Compound & Symmetry & System & observed & Theory & Remark & Result \\
\hline
SrGaP & P3m1, #156 & - & - & PET-OMat-S+D3(BJ) (machine-learned potential) & - & lowest optical-branch frequency at the BZ center (negative for an imaginary mode) 133.6 1/cm \\
SrMgGaAl2 & Imm2 & - & - & SevenNet-l3i5 (machine-learned potential) & - & atomic volume 23 Å³/atom \\
BC8 elemental silicon & - & - & volume 18.26 Å³/atom (diffraction) & modified Tersoff (force field) & - & atomic volume 18 Å³/atom \\
La2Pd2GeAs & P-6m2 & at 2 GPa & - & HSE06 & - & atomic volume 22 Å³/atom \\
Hf$_{2}$RuRh & P4/mmm, #123 & - & - & PBEsol & - & cell parameter a 3.228 Å; unit cell dimension c 6.406 Å; calculated density 13.95 g/cm³; mean nearest-neighbor separation 2.786 Å \\
Cd3ZnSeTe3 & R3m & -2.25% biaxial strain in the (10-10) plane & - & PBEsol & - & atomic volume 30 Å³/atom \\
A15 Nb$_{3}$Sb & - & +2.4% biaxial strain in the (110) plane & - & r²SCAN+SOC & - & density of states within about 0.2 eV of the Fermi energy 0.531 states/eV per atom; strain energy 18.40 meV/atom; average of the two in-plane principal stresses (tension taken as positive) 6.420 GPa \\
Cd3Zn2SeS3Te & Cm & - & - & PBEsol & - & G$_{VRH}$ 20.56 GPa; VRH Young's modulus 55.14 GPa; maximum zone-centre phonon frequency ω$_{max}$ of the modelled cell 311.9 1/cm; formation energy referenced to the Imm2 phases of Cd$_{3}$Zn$_{2}$Se$_{4}$Te and Cd$_{3}$Zn$_{2}$S$_{4}$Te 0.794 meV/atom; polycrystalline Poisson's ratio ν (Hill average) 0.341; polycrystalline longitudinal sound velocity 4.042 km/s \\
InGa$_{3}$Sb$_{3}$As & Cm, #8 & - & - & PET-OMAD-S (machine-learned potential) & - & atomic volume 28 Å³/atom \\
MgHfPtZn & F-43m & - & - & BEEF-vdW & without LO-TO splitting & highest optical phonon frequency at Γ 254 1/cm \\
Ga3AlAsSb3 & P3m1 & -2% uniaxial strain along [11-20] & - & MVS & - & calculated minimum direct band gap 0.363 eV \\
As4S5 & P21 & - & As4S5 (uzonite, P21/m): density 3.385 g/cm³ & r²SCAN+D3(BJ) & - & calculated density 3.279 g/cm³; mean nearest-neighbor separation 2.246 Å; cell parameter a 6.469 Å; lattice constant b 11.13 Å; unit cell dimension c 6.897 Å; conventional unit-cell parameter β 110.3 ° \\
NbPtGe & P2$_{1}$/m, #11 & - & NbPtGe (Pnma): band gap 0 eV (metallic, no gap) & r2SCAN & - & calculated electronic band gap 0.0 eV \\
MnSb$_{2}$ (manganese diantimonide) & Pnnm, #58 & - & - & HSE06 & doubtful: it relaxed to a cell whose proportions differ from the given one's by over 8% & atomic volume 26 Å³/atom \\
SrZrSO6 & P312 & - & - & G0W0+BSE & - & binding energy of the lowest zero-momentum exciton 0.772 eV; energy of the first bright exciton 3.633 eV; index of refraction n at a wavelength of 589 nm accounting for electron-hole attraction 1.921 \\
Cr$_{2}$Pt & Fd$\bar{3}$m, #227 & - & - & HSE06 & - & atomic volume 12 Å³/atom \\
Ba2CaSeO6 & Fm-3m & - & - & r2SCAN & - & maximum zone-centre phonon frequency ω$_{max}$ of the modelled cell 712.7 1/cm; formation energy referenced to the R$\bar{3}$ phases of Ba$_{3}$SeO$_{6}$ and Ca$_{3}$SeO$_{6}$ -111.4 meV/atom \\
Mg$_{6}$SnS$_{8}$ & Fm$\bar{3}$m, #225 & - & - & PET-MAD-S 1.6 (machine-learned potential) & without LO-TO splitting & highest optical phonon frequency at Γ 365 1/cm \\
Be$_{2}$CuInS$_{4}$ & I$\bar{4}$2m, #121 & on the lattice of Be2CuGaS4 & - & evGW0@PBEsol & - & calculated electronic band gap 3.1 eV \\
Cd$_{3}$SnTe$_{4}$ & I$\bar{4}$2m, #121 & - & - & HSE06 & - & calculated minimum direct band gap 2.017 eV; directionally averaged hole effective mass (harmonic mean) 0.610 m_e \\
Zn$_{5}$S$_{2}$SeTe$_{2}$ & I$\bar{4}$m2, #119 & - & - & PBEsol & doubtful & average high-frequency dielectric constant 7.747; average lattice thermal conductivity at 300 K 8.782 W/m-K; κ$_{L}$ perpendicular to c at 300 K 10.26 W/m-K; mean κ$_{lat}$ of the monoisotopic crystal at T = 300 K 9.069 W/m-K; orientationally averaged refractive index in the long-wavelength limit 2.783 \\
KCe$_{2}$FeO$_{6}$ & R$\bar{3}$, #148 & - & - & CHGNet 0.3.0+D3(BJ) (machine-learned potential) & - & elastic stiffness constant C$_{44}$ 18.95 GPa; polycrystalline Poisson's ratio ν (Hill average) 0.297; polycrystalline longitudinal sound velocity 4.512 km/s; S-wave velocity of the polycrystalline material 2.423 km/s; θ$_{D}$ from elastic constants 323.0 K \\
Lu$_{2}$AsTe & R$\bar{3}$m, #166 & - & - & r²SCAN+SOC & - & E$_{form}$ -1.6 eV/atom \\
Ti$_{2}$ZrNi$_{4}$Sb$_{4}$ & I$\bar{4}$2m, #121 & - & - & r2SCAN & - & maximum zone-centre phonon frequency ω$_{max}$ of the modelled cell 272.1 1/cm \\